{"compound": "scheelite GdNbO₄", "system": "(001) biaxial strain, ε = -1.2%", "method": "PBEsol+SOC", "maximum atom-resolved spin moment [μB]": 6.741, "maximum magnitude of the site-projected orbital moment [μB]": 0.014}
{"compound": "Gd3S2F4", "space_group": "I4/mmm", "method": "PBEsol+SOC", "maximum atom-resolved spin moment [μB]": 6.566, "maximum magnitude of the site-projected orbital moment [μB]": 0.574}
{"compound": "VGaF₃", "space_group": "Pm-3m, #221", "system": "(001) biaxial strain, ε = +2%", "method": "LDA", "maximum atom-resolved spin moment [μB]": 2.095}
{"compound": "FeWO₄", "space_group": "P-1, #2", "system": "in the unit cell of CuWO₄", "method": "HSE", "maximum atom-resolved spin moment [μB]": 3.664, "observed": "FeWO4 (P2/c): ordered moment = 4.75 μB (for Fe, at 30 K, by neutron diffraction, on a powder)"}
{"compound": "Ag₂MoBr₆", "space_group": "R-3, #148", "system": "under uniaxial strain of +1% in the [11-20] direction, other dimensions fixed", "method": "HSE", "maximum atom-resolved spin moment [μB]": 1.852}
{"compound": "MoBiF₆", "space_group": "R-3, #148", "method": "WC", "maximum atom-resolved spin moment [μB]": 1.673}
{"compound": "Pb2FeTaO6", "space_group": "Pmm2", "method": "mBEEF", "remark": "not the ground state", "maximum atom-resolved spin moment [μB]": 4.139, "observed": "Pb2FeTaO6 (alloy, R3m): ordered moment = 3.08 μB (for Fe, 10 K, neutron powder diffraction)"}
{"compound": "ilmenite NiTiO₃", "space_group": "R-3, #148", "system": "at 12 GPa", "method": "WC", "maximum atom-resolved spin moment [μB]": 1.503, "observed": "NiTiO3 (trigonal, R-3) at ambient pressure: ordered moment = 2.2 μB (for Ni, 4.2 K)"}
{"compound": "EuMgBi₂", "space_group": "I4/mmm, #139", "method": "PBEsol+SOC", "maximum atom-resolved spin moment [μB]": 6.531, "maximum magnitude of the site-projected orbital moment [μB]": 0.311}
{"compound": "UO₂Br", "space_group": "Cmcm, #63", "system": "under uniaxial strain of +2.4% in the [100] direction", "method": "vdW-DF2", "maximum atom-resolved spin moment [μB]": 1.078, "energy difference ΔE with respect to the unstrained lattice [meV per atom]": 11.41, "σ_uniaxial (tensile > 0) [GPa]": 6.713}
{"compound": "FeSbO₄", "space_group": "I4₁md, #109", "system": "+2.4% equibiaxial strain in (001), other strain components zero", "method": "GGA-PBEsol", "maximum atom-resolved spin moment [μB]": 3.734, "energy difference ΔE with respect to the unstrained lattice [meV per atom]": 14.03, "mean biaxial stress (tension positive) [GPa]": 7.971}
{"compound": "RbMnSb", "space_group": "P4/nmm, #129", "method": "BEEF-vdW", "maximum atom-resolved spin moment [μB]": 4.016, "observed": "ordered moment = 4.22 μB (for Mn, at 9.9 K, by neutron diffraction)"}
{"compound": "Ca2MnCrF10", "space_group": "P-1", "system": "at 6 GPa", "method": "HSE", "maximum atom-resolved spin moment [μB]": 3.741}
{"compound": "alpha-BiFeO₃", "system": "(11-20) biaxial strain, ε = -2%", "method": "WC", "maximum atom-resolved spin moment [μB]": 3.568, "observed": "unstrained BiFeO3 (rhombohedrally distorted perovskite, R3c): ordered moment = 4.11 μB (single crystal, for Fe)"}
{"compound": "HoSb₂O₄Cl", "space_group": "P4/mmm, #123", "method": "BLYP+U", "maximum atom-resolved spin moment [μB]": 3.948}
{"compound": "GdS₂", "space_group": "P2₁/c, #14", "method": "r2SCANh", "maximum atom-resolved spin moment [μB]": 6.797}
{"compound": "Cu2Co2TeO6", "space_group": "C2/m", "method": "r2SCAN+rVV10", "maximum atom-resolved spin moment [μB]": 2.666}
{"compound": "DyNbO4", "space_group": "C2/c", "method": "r²SCAN", "maximum atom-resolved spin moment [μB]": 4.926}
{"compound": "2H-VS₂", "space_group": "P6₃/mmc, #194", "method": "HSE06+D3(BJ)", "maximum atom-resolved spin moment [μB]": 1.138}
{"compound": "Fe₆GeO₈", "space_group": "Fm-3m, #225", "system": "at 6 GPa", "method": "r²SCAN", "maximum atom-resolved spin moment [μB]": 2.024}
{"compound": "TlFeF₆", "space_group": "R-3, #148", "method": "SCAN", "maximum atom-resolved spin moment [μB]": 4.274}
{"compound": "MgMoF₆", "space_group": "P-31c, #163", "method": "HSE12s", "maximum atom-resolved spin moment [μB]": 1.316}
{"compound": "Cs₂NpCl₆", "space_group": "Fm-3m, #225", "method": "GGA-PBEsol", "maximum atom-resolved spin moment [μB]": 2.881, "shear modulus (VRH average) [GPa]": 4.80, "E_VRH [GPa]": 12.45, "elastic stiffness coefficient c11 [GPa]": 14.59, "elastic stiffness coefficient c12 [GPa]": 8.09, "elastic stiffness coefficient c44 [GPa]": 6.23}
{"compound": "Mn₃ZnSeTe₃", "space_group": "P3m1, #156", "system": "in the unit cell of Cd₃ZnSeTe₃", "method": "MS2", "maximum atom-resolved spin moment [μB]": 4.384}